crystal; space group; case; observed; theory; remark; result
MgLaIr2Ge2; P-3m1; -; -; PET-MAD-S 1.6 (machine-learned potential); -; "C44 53.03 GPa; ν_VRH 0.273; longitudinal sound speed in the polycrystalline material 4.263 km s⁻¹; aggregate shear-wave velocity V_S 2.382 km s⁻¹; elastic Debye temperature θ_D 297.1 K"
ZrSi2; C2/c; Pt substituting for Si (next to 4 Si and 4 Zr), 1 in 20; -; r2SCAN+SOC; -; electronic DOS in a window of about ±0.4 eV centered on the Fermi energy 0.258 states/eV per atom
MgSc6HfO12; C2; neutral vacancy on the oxygen sublattice (site 1 of 6), periodic cell with 40 atoms; -; HSE06 hybrid DFT; -; "average displacement of first-nearest-neighbor atoms away from the defect site 0.002 Å; maximum displacement of a host atom from its unrelaxed position 0.182 Å"
BeZnSiGeAs4; C2; -; -; PET-MAD-S 1.6 (machine-learned potential); -; K_0 70 GPa
KMnSbCl6; P312; neutral native potassium interstitial, periodic cell with 27 atoms; -; RS-DDH; doubtful; calculated largest gap near E_F 2.748 eV
AlB2-type HfB2; -; -; a = 3.14, c = 3.48 Å (powder); r2SCAN meta-GGA; -; "a-axis length 3.137 Å; c 3.479 Å"
Mo3ReS4Se4; Imm2; neutral Re-on-Se antisite (next to 3 Mo), 24-atom cell; -; HSE06 hybrid DFT; -; electronic DOS in a window of about ±0.4 eV centered on the Fermi energy 0.366 states/eV per atom
BaCaSn2O6; Pmn21; neutral vacancy on the oxygen sublattice (site 2 of 4), 40-atom supercell, elemental reference states; -; HSE06 hybrid DFT; -; ΔE_f 4.48 eV
Nb3CN2; Cmc21; -; -; r2SCAN meta-GGA; -; "a-axis length 3.014 Å; b lattice parameter 15.65 Å; c 5.504 Å"
SnSi5C3Ge3; Pmm2; neutral Sn-on-Si antisite (site 4 of 5), 48-atom cell; -; DFT-LDA; -; electronic DOS in a window of about ±0.4 eV centered on the Fermi energy 0.105 states/eV per atom
Sc2C; P-3m1; rhenium on the scandium site, 1-in-18 replacement; -; r2SCAN meta-GGA; -; electronic DOS in a window of about ±0.4 eV centered on the Fermi energy 0.770 states/eV per atom
W2Mo3; I4/mmm; (110) facet, 8.9 Å slab; -; PET-OMat-S (machine-learned potential); -; specific surface energy 2.96 J m-2
MgS2O7; P-1; antimony on the magnesium site (site 1 of 2), x_Sb = 25%; -; HSE06 hybrid DFT; -; "calculated largest gap near E_F 2.734 eV; calculated energy of the lowest unoccupied state relative to the highest occupied state 2.324 eV; total magnetic moment per cell 1 μB"
La2AuP2O; C2/m; (110) facet, 8.0 Å slab; -; MS1; -; ionization potential (IP) 2.95 eV
Y2Pd5Ge2; P4/mmm; -; -; r2SCAN+SOC; -; atomic volume 17.7 Å3/atom
Ti5AlSb2; I4/mcm; (101) facet, 11.5 Å slab; -; HSE06 hybrid DFT; -; calculated band gap 0.00 eV
K2NaCrH6; Fm-3m; neutral vacancy on the hydrogen sublattice, periodic cell with 30 atoms; -; WC; -; "total magnetic moment per cell 10 μB; largest local spin magnetic moment μ_spin 3.474 μB"
τ-MnAl; -; arsenic on the aluminum site, 1-in-16 replacement; -; MACE-MPA-0 (machine-learned potential); doubtful: it relaxed to a cell whose proportions differ from the given one's by over 8%; substitutional energy 0.70 eV
Sc3RhGaAl2Ge2; Amm2; -; -; GGA-PBEsol; -; E_f -0.88 eV atom⁻¹
YAlGe; I4/mmm; cadmium on the aluminum site, 1-in-10 replacement; -; rev-vdW-DF2; doubtful: it includes the strain energy of another functional's geometry; substitutional energy 0.29 eV
MgGa2Se2Te2; P1; neutral Te vacancy (site 2 of 2), 35-atom cell, from the pure elements; -; DFT-LDA; -; ΔE_f 2.15 eV
K2MgSnTe4; I-42m; (100) facet, 8.6 Å slab; -; HSE06 hybrid DFT; -; "avg. NN distance r_NN 2.976 Å; film thickness measured between the outermost atomic centers 7.524 Å; minimum interatomic distance 2.748 Å"
BaMg2As2O8; R-3; -; -; r2SCAN+D3(BJ)-ATM; -; "calculated largest gap near E_F 4.568 eV; calculated energy of the lowest unoccupied state relative to the highest occupied state 4.568 eV"
Rh6Al2B; Fm-3m; (111) facet, 13.5 Å slab; -; r2SCAN+SOC; -; work function φ 4.87 eV